Computed values

| formula | space group | system | method | remark | result | experiment |
|---|---|---|---|---|---|---|
| IrSbTe | Pca2₁, #29 | (100)-oriented surface, 6.4 Å film | DFT-PBEsol | - | CBM depth below vacuum 4.45 eV | - |
| cadmium chloride (CdCl₂) | R3̄m, #166 | sheet, 1 layer | PBE0@PBE | - | computed VBM–CBM gap 6.03 eV | bulk CdCl2 (R-3m): band gap = 6.4 eV (single crystal, near-normal-incidence reflectance) |
| BiSb₃S₂Te₄ | Cm, #8 | (010)-oriented surface, 8.3 Å film | DFT (LDA) | - | ionization potential 5.12 eV | - |
| Sn2Ge3 | C2/m | - | DFT-PBEsol | doubtful | density of electronic states g(E) within roughly 0.2 eV on either side of the Fermi level 0.075 states/eV per atom | - |
| AuCu₃Sn₄ | P3̄m1, #164 | (101̄0)-oriented surface, 3.7 Å film | DFT-PBEsol | doubtful: it includes the strain energy of another functional's geometry | surface energy γ 0.82 J/m² | - |
| NiAs-type manganese telluride | - | (101̄0)-oriented surface, 3.7 Å film | DFT-PBE | not the ground state | net magnetization 2.08 μB per atom | - |
| Co2ZrSi2 | I4/mmm | (100) surface, 7.4 Å film | DFT-PBEsol | - | workfunction 4.59 eV | - |
| NiCoSi₄ | R3̄m, #166 | Pt atom occupying a Ni lattice site, 1 in 4 | PET-OMat-S (machine-learned potential) | - | substitution energy -0.04 eV | - |
| hcp ruthenium | P6₃/mmc, #194 | (101̄0)-oriented surface, 14.0 Å film | DFT-r2SCAN | - | surface energy γ 3.27 J/m² | - |
| Al₂PAs | R3m, #160 | (112̄0)-oriented surface, 7.9 Å film | revPBE | - | ionization potential 5.48 eV | - |
| Zr3Si3N8 | R3 | Ge substituting for Si, 1 in 6 | HSE06@PBE | - | computed maximum gap around the Fermi energy 3.061 eV; computed HOMO-LUMO gap 3.061 eV | - |
| Pb3S2Se | P-3m1 | (11-20) surface, 8.4 Å film | rev-vdW-DF2 | - | computed VBM–CBM gap 1.17 eV | - |
| Zr₂Ti₂CrN₅ | Immm, #71 | - | DFT-r2SCAN | - | net magnetization 0.29 μB per atom | - |
| MgCdZn₆O₈ | Imm2, #44 | - | PBE+D3(BJ) | doubtful: it includes the strain energy of another functional's geometry | heat of formation -1.49 eV atom⁻¹ | - |
| As₄P₃Br₃ | - | sheet | DFT (LDA) | doubtful | ionization potential 5.58 eV | - |
| Ba₂InBi | Amm2, #38 | - | DFT-PBE | - | frequency of the lowest Γ-point optical mode (negative values denote imaginary frequencies) 41.20 cm⁻¹ | - |
| monoclinic Li₂MnO₃ | - | neutral vacancy on the Li sublattice (site 1 of 3), 36-atom cell | DFT (LDA) | - | computed maximum gap around the Fermi energy 1.266 eV; computed HOMO-LUMO gap 0.000 eV | undoped Li2MnO3 (C2/m): optical gap = 2.03 eV (roughly, at an unstated temperature, from the optical absorption edge) |
| InGa₂AlO₆ | R3, #146 | Pb atom occupying an In lattice site, 1 in 4 | RPBE | - | total spin magnetic moment of the cell 0.926 μ_B; largest on-site spin moment 0.223 μ_B | - |
| TaSi₄C₅ | P3m1, #156 | N atom occupying a C lattice site (site 3 of 5), 1 in 20 | DFT-PBEsol | - | substitution energy -1.86 eV | - |
| La₂PdPt₃Ga₃Al₃ | P3m1, #156 | - | DFT-PBEsol | - | density of electronic states g(E) within roughly 0.4 eV on either side of the Fermi level 0.420 states/eV per atom; energy of mixing ΔE_mix (reference states: La₂Pd₄Ga₃Al₃ and La₂Pt₄Ga₃Al₃, both in space group P6/mmm) -3.545 meV per atom | - |
| BeZnS₂ | R3m, #160 | (112̄0)-oriented surface, 5.4 Å film | PET-OMat-S (machine-learned potential) | - | surface energy γ 0.44 J/m² | - |
| Sn₃H | - | sheet, with F for the outermost H | DFT-HSE06 | doubtful: the k-points may have missed a band edge, or a crossing of bands | CBM depth below vacuum 7.13 eV | - |
| InAlPSb | P3m1 | Pb substituting for In, 1 in 9 | DFT (LDA) | - | density of electronic states g(E) within roughly 0.4 eV on either side of the Fermi level 0.182 states/eV per atom | - |
| HfSnO₄ | Cm, #8 | neutral Hf on the Sn site (site 2 of 2), 36-atom cell, from the pure elements | DFT-PBEsol | doubtful | energy of formation -5.62 eV | - |